{"formula": "VWGeSi₃", "sg": "P4mm", "case": "Ga on the Ge site (Ga_Ge), 1/4 substitution", "xc": "PBEsol", "density of states within about 0.4 eV of the Fermi level [states/eV per atom]": 0.343}
{"formula": "YMnPt6", "sg": "P4/mmm", "case": "Fe substituting for Pt (next to 8 Pt and 4 Y), 1 in 24", "xc": "PBEsol", "density of states within about 0.4 eV of the Fermi level [states/eV per atom]": 0.760, "spin polarisation near the Fermi level [%]": 10.16, "net spin moment of the cell [μB]": 19.36, "largest spin moment on one atom [μB]": 3.791}
{"formula": "La-Y-Pt compound La₂YPt₂", "sg": "P4/mbm", "case": "neutral Y-on-Pt antisite (YPt), 30-atom supercell", "xc": "r2SCAN", "density of states within about 0.4 eV of the Fermi level [states/eV per atom]": 0.958}
{"formula": "Ta-Rh-Ni compound Ta₂Rh₅Ni", "sg": "Pbam", "case": "neutral vacant Rh site (VRh) (site 3 of 3), 32-atom supercell", "xc": "optB86b-vdW", "density of states within about 0.4 eV of the Fermi level [states/eV per atom]": 0.679}
{"formula": "tantalum molybdenum carbide (Ta₂Mo₄C₃)", "sg": "C2/m", "case": "neutral Mo self-interstitial (Moᵢ), 27-atom supercell", "xc": "LDA", "density of states within about 0.4 eV of the Fermi level [states/eV per atom]": 0.494}
{"formula": "YIrO4", "sg": "P21/c", "case": "S substituting for O (site 1 of 4), 1 in 32", "xc": "MS-PBEl", "density of states within about 0.4 eV of the Fermi level [states/eV per atom]": 0.579}
{"formula": "Hf3RhCu2Al3", "sg": "P31m", "case": "Zn substituting for Al, 1 in 9", "xc": "HSE06", "density of states within about 0.4 eV of the Fermi level [states/eV per atom]": 0.498}
{"formula": "Au-Al compound AuAl", "sg": "P-6m2", "case": "Ge on the Al site (GeAl), 1/12 substitution", "xc": "PBEsol+D3(BJ)", "density of states within about 0.4 eV of the Fermi level [states/eV per atom]": 0.287}
{"formula": "USbS", "sg": "P4/nmm", "case": "Ti on the U site (TiU), 1/8 substitution", "xc": "PBEsol", "density of states within about 0.4 eV of the Fermi level [states/eV per atom]": 1.691, "spin polarisation near the Fermi level [%]": 72.76, "net spin moment of the cell [μB]": 17.4, "largest spin moment on one atom [μB]": 2.025}
{"formula": "D019 WIr₃", "case": "Al on the W site (AlW), 1/6 substitution", "xc": "MS1", "density of states within about 0.4 eV of the Fermi level [states/eV per atom]": 0.428}
{"formula": "Zr-Ru-In compound Zr₆RuIn", "sg": "R-3", "case": "neutral vacant Ru site (VRu), 32-atom supercell", "xc": "HSE06", "density of states within about 0.4 eV of the Fermi level [states/eV per atom]": 0.742}
{"formula": "manganese iron silicide (MnFeSi₂)", "sg": "P4/mmm", "case": "neutral Si-on-Fe antisite (SiFe), 32-atom supercell", "xc": "r2SCAN", "remark": "doubtful: a missing or small moment may come from starting with too little spin, or none", "density of states within about 0.4 eV of the Fermi level [states/eV per atom]": 0.580}
{"formula": "Mg-Y-Pt compound Mg₂YPt₉", "sg": "P4/mmm", "case": "Cd on the Mg site (CdMg), 1/4 substitution", "xc": "optB88-vdW", "density of states within about 0.4 eV of the Fermi level [states/eV per atom]": 0.787}
{"formula": "Nb-Co-Ag compound NbCo₄Ag", "sg": "F-43m", "case": "neutral Nb-on-Ag antisite (NbAg), 24-atom supercell", "xc": "HSE06", "density of states within about 0.4 eV of the Fermi level [states/eV per atom]": 0.379, "spin polarisation near the Fermi level [%]": -10.02, "net spin moment of the cell [μB]": 30.29, "largest spin moment on one atom [μB]": 2.122}
{"formula": "Ca-Au-Ga compound CaAuGa₆", "sg": "P4/mmm", "case": "Li on the Au site (LiAu), 1/4 substitution", "xc": "r2SCAN+SOC", "density of states within about 0.4 eV of the Fermi level [states/eV per atom]": 0.266}
{"formula": "Zn-In compound ZnIn₂", "sg": "Fm-3m", "case": "neutral Zn-on-In antisite (ZnIn), 24-atom supercell", "xc": "PBEsol", "remark": "doubtful", "density of states within about 0.4 eV of the Fermi level [states/eV per atom]": 0.344}
{"formula": "Fe5Co2Pd2Ni", "sg": "P4/mmm", "case": "Mn substituting for Fe (next to 4 Co, 4 Fe and 4 Pd), 20% Mn", "xc": "HSE06", "remark": "doubtful: it relaxed to a cell whose proportions differ from the given one's by over 8%", "density of states within about 0.4 eV of the Fermi level [states/eV per atom]": 0.263, "spin polarisation near the Fermi level [%]": -10.06, "net spin moment of the cell [μB]": 22.89, "largest spin moment on one atom [μB]": 4.170}
{"formula": "Ni6BSi2", "sg": "P31m", "xc": "optPBE-vdW", "density of states within about 0.4 eV of the Fermi level [states/eV per atom]": 0.508}
{"formula": "Hf4Zr2C5", "sg": "R-3m", "case": "Nb substituting for Hf (site 1 of 2), 1 in 12", "xc": "r2SCAN+SOC", "density of states within about 0.4 eV of the Fermi level [states/eV per atom]": 0.378}
{"formula": "V-Cr-Al compound VCr₄Al", "sg": "F-43m", "case": "neutral vacant vanadium site (Va_V), 24-atom supercell", "xc": "HSE06", "density of states within about 0.4 eV of the Fermi level [states/eV per atom]": 0.523}
{"formula": "Ti-Nb-Sn compound TiNb₂Sn", "sg": "P4₂/mmc", "case": "neutral Sn-on-Nb antisite (SnNb), 32-atom supercell", "xc": "HSE06", "remark": "doubtful: the average over energy may be far from the value at the Fermi level itself, and can even change the other way", "density of states within about 0.4 eV of the Fermi level [states/eV per atom]": 0.783}
{"formula": "strontium silver oxide (SrAgO₂)", "sg": "P4/mmm", "xc": "vdW-DF", "density of states within about 0.4 eV of the Fermi level [states/eV per atom]": 0.218}
{"formula": "platinum bismuth antimonide (PtBiSb)", "sg": "P2₁3", "case": "neutral Sb-on-Bi antisite (SbBi), 24-atom supercell", "xc": "LDA", "density of states within about 0.4 eV of the Fermi level [states/eV per atom]": 0.259}
{"formula": "copper zinc chromium sulfide (CuZnCr₄S₈)", "sg": "I-4m2", "xc": "OFR2", "density of states within about 0.4 eV of the Fermi level [states/eV per atom]": 0.313, "spin polarisation near the Fermi level [%]": 85.33, "largest spin moment on one atom [μB]": 2.817}
{"formula": "Au-Ni-Sn compound Au₂Ni₃Sn₂", "sg": "R-3m", "case": "neutral Ni-on-Au antisite (NiAu), 28-atom supercell", "xc": "r2SCAN+rVV10", "density of states within about 0.4 eV of the Fermi level [states/eV per atom]": 0.523}
{"formula": "hafnium nickel silicide (HfNi₂Si₂)", "sg": "I4/mmm", "case": "Mo on the Ni site (MoNi), 1/10 substitution", "xc": "LDA", "density of states within about 0.4 eV of the Fermi level [states/eV per atom]": 0.553}
{"formula": "Fe-Co compound Fe₅Co", "sg": "P2/m", "xc": "HSE12s", "remark": "doubtful: the cell isn't fully relaxed", "density of states within about 0.4 eV of the Fermi level [states/eV per atom]": 0.409, "spin polarisation near the Fermi level [%]": -42.99, "largest spin moment on one atom [μB]": 3.508}
{"formula": "CuAl2-type FeGe₂", "xc": "LDA", "density of states within about 0.4 eV of the Fermi level [states/eV per atom]": 0.610, "spin polarisation near the Fermi level [%]": -29.11, "largest spin moment on one atom [μB]": 1.191, "experiment": "ordered moment = 1.2 μB (for Fe)"}
{"formula": "Ni-Zn-Sn-Pb compound Ni₂ZnSnPb₃", "sg": "Cm", "xc": "HISS", "density of states within about 0.4 eV of the Fermi level [states/eV per atom]": 0.307, "energy of mixing from Ni2ZnSn4 and Ni2ZnPb4 in the R-3m structure [meV/atom]": 1.809}
{"formula": "Mn-Co-Al compound Mn₂CoAl₃", "sg": "P4/mmm", "case": "neutral vacant Co site (VCo), 24-atom supercell", "xc": "PBEsol", "density of states within about 0.4 eV of the Fermi level [states/eV per atom]": 0.557, "spin polarisation near the Fermi level [%]": -25.64, "net spin moment of the cell [μB]": 18.04, "largest spin moment on one atom [μB]": 2.332}
{"formula": "V3MnGa2C2", "sg": "P3m1", "case": "Pb substituting for Ga (next to 6 Ga and 6 V), 12.5% Pb", "xc": "BEEF-vdW", "density of states within about 0.4 eV of the Fermi level [states/eV per atom]": 0.658, "spin polarisation near the Fermi level [%]": 2.81, "net spin moment of the cell [μB]": 7.585, "largest spin moment on one atom [μB]": 1.861}
{"formula": "titanium aluminum oxide (Ti₂AlO)", "sg": "P6₃/mmc", "case": "neutral vacant O site (VO), 32-atom supercell", "xc": "SCAN+rVV10", "density of states within about 0.4 eV of the Fermi level [states/eV per atom]": 0.606}